First-principles data

PbNiIn2O6 in R3 by HSE → calculated bandgap 1.7 eV
LaInS3 in P2_1/m by HSE → calculated bandgap 2.0 eV
Ni3VS4 in P-43m by HSE → calculated bandgap 1.4 eV
Pd5Pt2Ga3 in C2/m by r²SCAN → calculated bandgap 0.0 eV
Al2S2IBr in Cm by r2SCAN+rVV10 → calculated bandgap 2.3 eV
K2AgAuH6 in I4/mmm by HSE → calculated bandgap 2.3 eV
moctezumite (PbUTe2O8) by r2SCAN+rVV10 → calculated bandgap 2.1 eV
ScMgAuSn in Pmmm by HSE → calculated bandgap 0.0 eV
U3Ga5 in Cmcm by r²SCAN → calculated bandgap 0.0 eV
Cs2CePd3F12 in R-3m by HSE → calculated bandgap 3.1 eV
Rb2Zn3RuF12 in R-3m by HSE → calculated bandgap 2.6 eV
HgV4Cl8 in C2/m by HSE → calculated bandgap 3.2 eV
C16H4F10N4 in P-1 by HSE → calculated bandgap 3.3 eV
Al2MoF9 in P-3m1 by HSE → calculated bandgap 4.6 eV
Pd2RhS4 in Imma by HSE → calculated bandgap 0.0 eV
Sr6RhPt2 in P-31m by r²SCAN → calculated bandgap 0.0 eV
AuSbS2 in R-3m by HSE → calculated bandgap 1.0 eV
ZnMnO3 in C2/m by HSE → calculated bandgap 3.2 eV
YSc2AlS6 in R3 by r²SCAN → calculated bandgap 2.1 eV
MgZn3O4 in Cm by GW (G0W0 from r2SCAN) → calculated bandgap 3.7 eV; vs lab value: MgZn3O4 (alloy, P63mc): band gap = 3.83 eV (film, optical absorption)
TiFeRhGa in F-43m by r²SCAN → calculated bandgap 0.0 eV
FeInNpO6 in P42nm by HSE → calculated bandgap 2.9 eV
KAgCr2O7 in Pnma by HSE → calculated bandgap 2.5 eV
Ag2GaSnSe4 in I-4 by HSE → calculated bandgap 0.0 eV